Formula; Space group; System; expt.; Method; Result
BaInP; No. 62; -; -; DFT-r2SCAN; E_f -0.83 eV per atom
Y2Sc2Te3Se2S2; P2/m; -; -; DFT-r2SCAN; V/N 29.4 Å^3/atom
V4O9; No. 15; -; -; r2SCAN+U with the gap of HSE06, with independent particles; "k (film, λ = 248 nm) 1.70; optical constant n of the film at a wavelength of 248 nm 2.96"
Ba2CeCd2As4; No. 166; temperature: 600, bands: hse06, carriers: holes, doping: 19; -; strained cells' levels (r2SCAN, without spin-orbit coupling); hole deformation potential 2.5 eV
Y2ThRu6; C2/c; -; -; DFT-r2SCAN; "smallest principal value of the plasma frequency tensor 2.57 eV; intraband plasma frequency maximised over crystal directions 2.70 eV; ρλ 18.3 10⁻¹⁶ Ω m²; ρλ figure of merit along the optimum axis 16.1 10⁻¹⁶ Ω m²; ρ × λ (worst-case axis) 20.4 10⁻¹⁶ Ω m²; v_F 2.40 10⁵ m/s"
DyHg2; No. 191; -; volume = 23.27 Å³/atom (diffraction); DFT-r2SCAN; V/N 23.6 Å^3/atom
TlBa3Cu8Te2Se6; P4/mmm; -; -; DFT-r2SCAN; calculated bandgap energy 0.00 eV
Rh3IrS6; P-1; -; -; r2SCAN+rVV10; magnetization M 0.00 Bohr magnetons per atom